Compound; Space group; System; Method; Remark; Result; measured
Zn₂GeO₄; Pbam; -; DFT (PBEsol); -; volume per atom 9.9 Å³/atom; Zn2GeO4 (R-3): volume 13.41 Å³/atom (diffraction)
Mg₂La₂Ag₃AuGa₂; C2; -; hybrid DFT (HSE06); -; D(E) averaged from about 0.2 eV below to about 0.2 eV above E_F 0.521 states/eV per atom; -
CdAlAsSe; R3m; -2% biaxial strain in the (0001) plane; PET-OMat-S (machine-learned potential); -; volume per atom 25.5 Å³/atom; -
Zn₆S₅Se; C222; -; r²SCAN+rVV10; doubtful: it includes the strain energy of another functional's geometry; enthalpy of formation -0.98 eV/atom; -
Ta₂TiMo₉; Immm; -; EAM (force field); -; K_0 239 GPa; -
InGa₂SbAs₂; Cm; -; DFT (r2SCAN); -; "density ρ 5.482 g/cm^3; mean nearest-neighbour (NN) spacing 2.517 Å; unit-cell parameter a 13.94 Å; b lattice parameter 4.217 Å; c 5.985 Å; conventional unit cell angle β 115.1 °"; -
Rb2CaMgSb2; P-4m2; -; DFT (PBEsol); without LO-TO splitting; highest Γ-point phonon frequency 219 1/cm; -
SnSe2; I-42d; -4.5% uniaxial strain along [110], other dimensions held; vdW-DF2; doubtful: it relaxed to a cell whose proportions differ from the given one's by over 8%; "strain energy E_s 7.806 meV/atom; uniaxial stress (+ tensile, − compressive) -1.302 GPa"; -
Zn₅SSe₃Te; Imm2; -; rVV10; doubtful: it includes the strain energy of another functional's geometry; enthalpy of formation -0.65 eV/atom; -
Na₂LiRhCl₆; R3; uniaxial [0001] strain of +1.6%, laterally clamped; DFT (PBEsol); -; low-frequency dielectric constant 5.9; -
Y₄Se₃SCl₄; Fmm2; +0.75% shear deformation between [100] and [001]; r²SCAN+D3(BJ); -; "strain energy E_s 0.035 meV/atom; shear stress σ_s 0.056 GPa"; -
In₂Ga₂TeSe₅; Cm; -; rVV10; -; K_0 33 GPa; -
RbTlPb₂Cl₆; R3; -; DFT (PBEsol); -; enthalpy of formation -1.32 eV/atom; -
Ca₂AuIn; P4/mmm; -; hybrid DFT (HSE06); doubtful: it relaxed to a cell whose proportions differ from the given one's by over 8%; volume per atom 26.6 Å³/atom; -
Zn₄SSe₂Te; P4̄m2; -; DFT (PBEsol); -; electron band mass 0.10 m₀; -
Ir2PdIn2Ga; I4mm; -; SCAN; doubtful: it includes the strain energy of another functional's geometry; enthalpy of formation -0.27 eV/atom; -
ZrIrPtAu; Pmmm; -; DFT (PBEsol); without LO-TO splitting; highest Γ-point phonon frequency 190 1/cm; -
GaAl4N5; Imm2; -; WC; -; calculated energy gap 3.07 eV; -
SrHgSi; P6₃/mmc; uniaxial [0001] strain of +2.4%, laterally clamped; hybrid DFT (HSE06); -; calculated energy gap 0.00 eV; -
delta-Pd₂Al₃; P3̄m1; under biaxial strain of +2% in the (112̄0) plane; DFT (PBEsol); -; "D(E) averaged from about 0.2 eV below to about 0.2 eV above E_F 0.239 states/eV per atom; mean in-plane stress σ_∥ (positive = tensile) 4.659 GPa"; -
LuMoO4F; P-1; -; PET-MAD-S 1.6 (machine-learned potential); -; K_0 51 GPa; -
Al3As2Sb; P3m1; -; PET-MAD-S 1.6 (machine-learned potential); without LO-TO splitting; highest Γ-point phonon frequency 367 1/cm; -
Al5P2As2Sb; I-4m2; -; GFN1-xTB (tight binding); -; "modulus of rigidity (Hill average) 15.04 GPa; Hill-averaged Young's modulus 42.08 GPa; C11 119.0 GPa; C12 34.14 GPa; C13 56.10 GPa; C33 94.48 GPa"; -
RbLaIn₂I₆; R3; -; DFT (r2SCAN); -; "minimum optical phonon frequency ω_min at the Γ point (imaginary modes negative) 22.96 1/cm; average high-frequency dielectric constant 3.998; orientationally averaged refractive index in the long-wavelength limit 2.000"; -
CsLiAu₂F₈; Imm2; -; PET-MAD-S 1.6 (machine-learned potential); -; volume per atom 17.2 Å³/atom; -
InGa3P2As2; R3m; -; DD-r²SCANH; -; calculated energy gap 1.07 eV; -
Ca₂AlGa₃Te₈; Pm; -; mBJ; -; calculated energy gap 1.12 eV; -
Au₂SiSe₃; Cmc2₁; -; DD-r²SCANH; -; calculated energy gap 2.38 eV; -
TiCuIn; P6₃/mmc; -; DFT (PBEsol); -; volume per atom 16.2 Å³/atom; -
NbVC; Cmmm; -; DFT (PBEsol); without LO-TO splitting; highest Γ-point phonon frequency 722 1/cm; -
Ti₂CrN; P3̄m1; -; PBEsol+DMFT; -; "largest screened d-shell local moment in the paramagnetic phase 2.247 Bohr magnetons; largest instantaneous d-shell magnetic moment 2.981 Bohr magnetons"; -
ZnTe; R3m; -; DFT (r2SCAN); -; "density ρ 5.607 g/cm^3; mean nearest-neighbour (NN) spacing 2.646 Å; unit-cell parameter a 4.318 Å; c 42.48 Å; avg. NN distance at the Te site (4 neighbors) 2.648 Å"; ZnTe (zincblende, F-43m): density 5.6 g/cm³ (300 K)